Calculated properties

Q: What does PET-OMAD-S+D3(BJ) (machine-learned potential) give for monoclinic LiYBr4 (space group P2/m)?
A: The shear modulus (Hill average) is 9.81 GPa, the Young's modulus (Hill average) is 25.28 GPa and the Poisson's ratio (Hill average) is 0.288.

Q: What does HSE06+D3(BJ) give for triclinic C10H6Cl2N2S2 (space group P-1) (under 1 GPa)?
A: The calculated smallest direct gap is 3.202 eV and the hole mass (harmonic mean over directions) is 4.230 m_e.

Task: estimate the rev-vdW-DF2 result for orthorhombic SnC6Si (space group Amm2) ([010] axis strained uniaxially by +2%).
Answer: energy relative to the unstrained cell 0.331 meV/atom and uniaxial stress, positive in tension 0.392 GPa

Task: estimate the rigid-ion Morse (force field) result for Li2BaSiO4 (space group I-42m) (+1% biaxial strain in the (100) plane).
Answer: energy relative to the unstrained cell 0.861 meV/atom and mean in-plane stress, positive in tension 1.090 GPa

Task: estimate the DFT-r2SCAN result for epsilon-FeSi (space group P213) (at 12 GPa).
Answer: lowest optical phonon at the zone centre (negative if imaginary) 244.2 cm⁻¹

Task: estimate the optB86b-vdW result for tetragonal RhIn3 (space group P42/mnm) (under 8 GPa).
Answer: calculated band gap 0.0 eV

Task: estimate the PBEsol+DMFT result for 3R-niobium disulfide (space group R3m).
Answer: largest lasting moment of a d shell in the paramagnet 0.251 μB, largest instantaneous moment of a d shell 1.690 μB and mass enhancement of the quasiparticles 1.182

Task: estimate the r2SCAN+rVV10 result for orthorhombic GaBN2 (space group Aem2) (remark: doubtful).
Answer: hole mass (harmonic mean over directions) 1.182 m_e

Task: estimate the PBEsol+DMFT result for hexagonal MnCo7 (space group P-6m2).
Answer: largest lasting moment of a d shell in the paramagnet 1.549 μB, largest instantaneous moment of a d shell 2.537 μB and mass enhancement of the quasiparticles 2.000

Task: estimate the DFT-PBEsol result for Mg2SiO4 (space group P-3m1).
Answer: calculated smallest direct gap 4.681 eV
Experimentally, Mg2SiO4 (forsterite, Pnma) has a band gap of 8.4 eV (single crystal).

Q: What does MS0 give for cubic MnIrCoGe (space group F-43m)?
A: The formation energy is -0.5 eV/atom.

Task: estimate the DFT-r2SCAN result for ScTi5N6 (space group C2/m).
Answer: shortest distance from N to its first shell of neighbours 2.105 Å and longest distance from N to its first shell of neighbours 2.178 Å

Q: What does MS1 give for tetragonal Sc2Au (space group I4/mmm)?
A: The formation energy is -0.6 eV/atom.

Q: What does DFT-HSE06 give for hexagonal Ni7Sn (space group P-6m2) (in the unit cell of Ni7Ge) (remark: doubtful: a control may not isolate what it is meant to, or may not be quite as described)?
A: The net magnetic moment is 0.6 μB/atom.

Task: estimate the PET-OMat-S (machine-learned potential) result for tetragonal Co4Pt5In (space group P4/mmm).
Answer: shear modulus (Hill average) 71.17 GPa, Young's modulus (Hill average) 188.5 GPa, elastic constant C11 321.3 GPa, elastic constant C12 90.99 GPa, elastic constant C13 140.3 GPa and elastic constant C33 229.8 GPa

Q: What does DD-r2SCANH give for tetragonal Rb2MoOCl5 (space group I4mm) (+1% isotropic strain within the (110) plane)?
A: The net magnetic moment is 0.1 μB/atom.

Q: What does DFT-HSE06 give for Au8Ag3 (space group C2/m) (+3% biaxial strain in the (001) plane) (remark: doubtful: the k-mesh, or the interpolation on it, may be too coarse)?
A: The density of states within about 0.4 eV of the Fermi level is 0.220 states/eV per atom.

Q: What does r2SCAN+D3(BJ) give for trigonal NbMo3Se6Te2 (space group P3m1) ((0001) biaxial strain, ε∥ = +1.6%, ε⊥ = 0) (remark: doubtful: the average over energy may be far from the value at the Fermi level itself, and can even change the other way)?
A: The density of states within about 0.4 eV of the Fermi level is 0.241 states/eV per atom.

Q: What does MACE-MPA-0 (machine-learned potential) give for monoclinic Ta2Nb4FeIr (space group Pm)?
A: The formation energy is -0.2 eV/atom.

Task: estimate the SCAN+rVV10 result for Co3Cu (space group P63/mmc) (remark: doubtful: the average over energy may be far from the value at the Fermi level itself, and can even change the other way).
Answer: density of states within about 0.2 eV of the Fermi level 0.635 states/eV per atom

Q: What does HSE06+D3 give for orthorhombic C10H10Ru (space group Pnma)?
A: The lattice constant a is 7.066 Å, the lattice constant b is 8.868 Å, the lattice constant c is 12.79 Å, the density is 1.917 g/cm³, the mean distance to the nearest neighbour is 1.131 Å and the shortest distance from Ru to its first shell of neighbours is 2.171 Å.
When it is measured, a = 7.108, b = 8.974, c = 12.782 Å (292 K, diffraction, on the paper's own axes).

Task: estimate the DFT-HSE06 result for Y2FeCoGe4 (space group C2) (+2.25% biaxial strain in the (001) plane).
Answer: density of states within about 0.4 eV of the Fermi level 0.454 states/eV per atom

Q: What does TASK give for orthorhombic CrNi3 (space group Pmmm)?
A: The net magnetic moment is 0.9 μB/atom.

Q: What does rVV10 give for monoclinic LaGdH2I4 (space group C2/m)?
A: The density is 5.810 g/cm³, the mean distance to the nearest neighbour is 2.768 Å, the lattice constant a is 31.71 Å, the lattice constant b is 4.148 Å, the lattice constant c is 7.191 Å and the β of the conventional cell is 103.1 °.